First-principles data

## N8Nb7Ti (Pmmm)
MACE-MPA-0 (machine-learned potential) results
energy of formation: -1.0 eV per atom

## CoRu (P3m1)
PBEsol results
spin polarisation near the Fermi level: -3.86 %
largest spin moment on one atom: 1.390 μB

## Al7CoTi4 (Pmmm)
PBEsol results
remark: not the ground state
net moment: 0.1 μB per atom

## Mg4O5Zn (R-3m)
rigid-ion Morse (force field) results
bulk modulus: 172 GPa

## Al4SSe3 (Cm)
r²SCAN+rVV10 results
remark: doubtful
mean electron mass: 0.47 electron masses

## SnO2 (P6222)
PBEsol+D3(BJ) results
mean electron mass: 0.40 electron masses
experiment: SnO2 (P42/mnm): electron mass 0.3 m_e (density-of-states)

## HILi2O (Pnma)
LAK results
mean electron mass: 0.41 electron masses

## AlCoCu (P3m1)
PBE results
density of states within about 0.2 eV of the Fermi level: 0.835 states/eV per atom
mean Fermi velocity: 2.600 10⁵ m/s
spin polarisation near the Fermi level: -47.51 %
largest spin moment on one atom: 1.029 μB

## rock-salt NSc (Fm-3m)
SevenNet-0 (machine-learned potential) results
bulk modulus: 179 GPa
experiment: bulk modulus 221 GPa (powder, synchrotron XRD in a diamond anvil cell to 53.9 GPa)

## As3Ga5Sb2 (Cm), ε_biax = -2.25% in the (001) plane
PBEsol results
calculated band gap: 0.0 eV
experiment: GaAs0.6Sb0.4 (alloy, F-43m): band gap 0.95 eV (298 K, E0 transition; flash-evaporated films and bulk samples, optical measurement)

## GeO4Si (C2221), uniaxial [001] strain of +1%
PET-OMat-S (machine-learned potential) results
volume: 15 Å³ per atom

## 2H-CuScO2 (P63/mmc)
PBE0 results
calculated smallest direct gap: 4.615 eV
experiment: CuScO2 (3-layer polytype, R-3m): optical gap 3.88 eV (powder, UV-vis absorption spectra)

## Sc2InAlN4 (P2/m)
PBEsol results
remark: doubtful
hole mass (harmonic mean over directions): 0.449 m_e

## B2 AlCo
AM05 results
density of states within about 0.2 eV of the Fermi level: 0.421 states/eV per atom
mean Fermi velocity: 3.271 10⁵ m/s

## Cr3Co2ZnO8 (R-3m)
PBE+U results
net moment: 0.1 μB per atom

## Al3Cu (P4/mmm)
PET-OMat-S (machine-learned potential) results
lowest optical phonon at the zone centre (negative if imaginary): 90.06 cm⁻¹